PdH6C4O4 (P21/m): theory against experiment

Volume
- calculated, r²SCAN+rVV10: 10.82 Å³/atom
- expt.: 11.56 Å³/atom (293 K, diffraction)